AlFe5Mn2 (#139) / r²SCAN / shear modulus μ 59 GPa / elastic modulus 155 GPa
magnesium telluride (#225) / diffusion Monte Carlo on cohesion (with LDA's fixed nodes, against r²SCAN+rVV10) / cohesive energy correction ΔE_coh from diffusion quantum Monte Carlo -0.15 eV atom⁻¹
MoNaO2 (#166) / r²SCAN+U / formation energy per atom -1.98 eV atom⁻¹
GeK2OS2 (#12) / r²SCAN / cell volume per atom 25.6 A^3/atom
BaCdS2 (Pnma) / r²SCANh / cell volume per atom 27.3 A^3/atom [observed: volume 26.38 Å³/atom (diffraction)]
Cd2MgS3(100) surface (#36) / r²SCAN / surface energy γ 0.45 J m-2
Li6O7Ti2 (#15) / r²SCAN / cell volume per atom 9.0 A^3/atom
Ba2CoGe2O7 (C2/c) / r²SCAN+U / highest magnetic moment on any atom 2.50 μ_B / volume magnetization μ0M 0.00 T / lowest energy among non-FM spin configurations, referenced to FM -3 meV per magnetic atom [observed: Ba2CoGe2O7 (P-421m): saturation moment per atom 0.2583 μB (in a saturating field, along c, 0.5 K, pulsed-field magnetization); Ba2CoGe2O7 (melilite type, orthorhombic Cmm2 description, P-421m): ordered moment 2.7 μB (single crystal, for Co, 4 K, spherical neutron polarimetry)]